Q: What does r²SCAN+U give for Tl2VF6 (C2/m)?
A: The E_form is -2.64 eV/atom.

Q: What does r²SCAN give for CdCr8Ge3S16 (P-4m2)?
A: The computed electronic band gap is 0.00 eV.

Q: What does r²SCAN+rVV10 give for LiNiO2 (P21/c) (remark: the magnetic order is undecided)?
A: The net magnetic moment μ is 0.25 Bohr magnetons per atom.

Task: estimate the r²SCAN result for LiSbSe2 (P-3m1).
Answer: mean atomic volume 23.4 Å3/atom

Task: estimate the r²SCAN result for CsDyZnSe3 (Cmcm) (remark: 4f moments left out).
Answer: net magnetic moment μ 0.00 Bohr magnetons per atom

Q: What does r²SCAN+U give for infinite-layer CaFeO2 (P4/mmm)?
A: The B0 is 126 GPa.

Q: What does r²SCAN+U+rVV10 give for KMnBr3 (I4/mcm)?
A: The computed minimum direct band gap is 3.90 eV.

Task: estimate the r²SCAN result for LiAg2VS4 (P-42m).
Answer: net magnetic moment μ 0.00 Bohr magnetons per atom

Task: estimate the GGA-PBE result for Ce2Co3Ni (R-3m).
Answer: B0 137 GPa

Q: What does HSE06 give for ordered Cs0.2Li0.8F (F-43m)?
A: The E_form is -2.82 eV/atom.

Task: estimate the GGA-PBE result for LiLa2ReO6 (P21/c).
Answer: mean atomic volume 12.8 Å3/atom

Task: estimate the r²SCAN+rVV10 result for NaYCu2O4 (P21/m).
Answer: net magnetic moment μ 0.00 Bohr magnetons per atom

Q: What does r²SCAN give for UMnB4 (Pbam)?
A: The E_form is -0.55 eV/atom.

Task: estimate the r²SCAN result for elpasolite Rb2KYF6 (Fm-3m).
Answer: mean atomic volume 20.2 Å3/atom

Task: estimate the HSE06 result for RbPO3 (Pnma).
Answer: E_form -2.35 eV/atom
In the lab, RbPO3 (P21/c) shows a formation enthalpy of -1237 kJ/mol (298.15 K, National Bureau of Standards evaluation of decomposition pressures).

Task: estimate the r²SCAN result for ZrV3P2 (Pmn21) (non-spin-polarized).
Answer: calculated density 6.07 g/cm3, E_coh 5.42 eV/atom and D(EF) 0.67 per eV per atom

Q: What does HSE06 give for Cu(OH)F (P21/c)?
A: The computed electronic band gap is 4.26 eV.

Task: estimate the r²SCAN result for Sc2NiC2 (Cmcm).
Answer: net magnetic moment μ 0.00 Bohr magnetons per atom

Task: estimate the r²SCAN result for Rb2ZnCo2Se4 (P42/nnm).
Answer: calculated density 4.77 g/cm3, formation energy ΔEcp relative to the most competing phases 33 meV atom⁻¹ and E_coh 3.32 eV/atom

Q: What does r²SCAN+rVV10 give for BiOF (Pnma)?
A: The E_form is -2.00 eV/atom.

Q: What does r²SCAN give for EuPtSn (Pnma)?
A: The E_form is -1.02 eV/atom.

Q: What does r²SCAN+U give for HgZnCrCl4 (I-4)?
A: The net magnetic moment μ is 0.00 Bohr magnetons per atom.

Task: estimate the GGA-PBE result for Ti5Ga3 (P63/mcm).
Answer: E_form -0.41 eV/atom

Q: What does r²SCAN give for NaCuFe2Se3S (Cm)?
A: The mean atomic volume is 23.9 Å3/atom.